Calculated properties

bcc gold / r2SCAN-L / electronic density of states near the Fermi level (within about 0.4 eV) 0.282 states/eV per atom
Pd5Ru (space group Cmmm) / PBEsol+DMFT / largest long-lived d-shell local moment in the paramagnetic state 1.023 μB / maximum short-time (τ = 0) d-shell moment 1.860 μB / QP mass enhancement 1.563
LiSePS (space group Pm) / PBEsol / elastic Debye temperature θD 340.7 K
Ca2LaScCu2Se6 (space group Pm), 1/1 superlattice / r2SCAN / formation energy from the elements -1.68 eV atom⁻¹
IrRuO4 (space group P2_1/c), 1/1 superlattice / SevenNet-l3i5 (machine-learned potential) / formation energy from the elements -0.82 eV atom⁻¹
SrH2S2, two-dimensional crystal, bilayer, 180° twist, H on top of H / HSE06+D3 / unit-cell parameter a 4.653 angstrom / geometric thickness (center to center of the outermost atoms) 12.91 angstrom / distance between the centres of the two layers 7.525 angstrom
Fe2Co4ZnSi (space group P4/mmm), 1/1 superlattice / HSE06 / calculated bandgap energy 0.00 eV
TaNi2 (space group I4/mmm) / PBEsol / atomic volume 12.8 Å³/atom [experiment: volume 13.23 Å³/atom (diffraction)]
Ti2Ru3BiSb (space group R3m), 1/1 superlattice / GLLB-SC / calculated bandgap energy 0.71 eV
Y2Ir2Zn (space group Immm) / r2SCAN / volumetric mass density 10.44 g/cm^3 / mean distance to the closest neighbouring atom 2.725 angstrom / unit-cell parameter a 4.131 angstrom / b 5.836 angstrom / length of lattice vector c 8.282 angstrom / average nearest-neighbor distance around Y (CN = 15) 3.262 angstrom
MnCrS4 (space group P-6m2), 1/1 superlattice / rev-vdW-DF2+SOC / magnetic moment 0.17 μ_B/atom
Sc4AuCuAgCd (space group R3m), 1 + 1 superlattice / PBEsol / calculated bandgap energy 0.00 eV